Simulation summary

Formula  Space group  System  experiment  Functional  Average volume per atom [Å3/atom]
Pt2Ag5Au5  Pmmm  superlattice period 1 + 1  -  DFT-r2SCAN  17.0
L12 Pt3Ag  Pm-3m  -  volume = 14.83 Å³/atom (diffraction)  vdW-DF-cx  15.5
Al2SeSCl2  Pm  -  -  PET-OMAD-S+D3(BJ) (machine-learned potential)  23.2
ZnCoPd6  P-3m1  superlattice period 2 + 2  -  SevenNet-l3i5 (machine-learned potential)  14.8
Ba2TaNbO6  Pmma  superlattice period 2 + 2  -  DFT-PBEsol  13.6
PdPtAuZn  P4/mmm  superlattice period 2 + 2  -  PET-MAD-S 1.6 (machine-learned potential)  15.3
LaTaFeSn2  Cmme  superlattice period 1 + 1  -  SevenNet-l3i5 (machine-learned potential)  22.6
BaSr2TeSeS  P1  superlattice period 1 + 1  -  MACE-MPA-0+D3(BJ) (machine-learned potential)  33.2
BaSbO3  C2/m  -  -  DFT-PBEsol  15.1
LaAuSbBi  Pmm2  -  -  DFT-PBEsol  26.1
MgP2  I4122  -  -  DFT-HSE06  21.4
TiGeO4  P21  superlattice period 2 + 2  -  DFT-HSE06  19.8
Ti2Cu3Ag3  Pmm2  superlattice period 1 + 1  -  DFT-r2SCAN  14.9
wurtzite GaAs  P63mc  -  GaAs (F-43m): volume = 22.59 Å³/atom (diffraction)  GFN1-xTB (tight binding)  24.1
Cu4TiGeSe3S3  Cm  1 + 1 superlattice  -  PET-MAD-S 1.6 (machine-learned potential)  19.9
CsLaS2  R-3m  -  -  DFT-PBEsol  31.5
Zr6Ga2CN  Amm2  superlattice period 2 + 2  -  SevenNet-0 (machine-learned potential)  17.6
Mn3Co  P-6m2  -  -  DFT-PBEsol  10.2
Ca2Pd2Al2SiGe  Pm  superlattice period 2 + 2  -  PET-OMat-S (machine-learned potential)  20.9
BeCd2SSe2  Imm2  -  -  PET-OMat-S (machine-learned potential)  24.0
Ca2La2Zn2Al  R-3m  2 + 2 superlattice  -  DFT-HSE06  29.5
La2NiPtCu4  Pc  superlattice period 2 + 2  -  PET-OMat-S (machine-learned potential)  19.0
Cs2Cd2PBi  P4mm  -  -  PET-OMat-S (machine-learned potential)  35.9
CdHgSe2  P4/mmm  1 + 1 superlattice  -  DFT (LDA)  21.9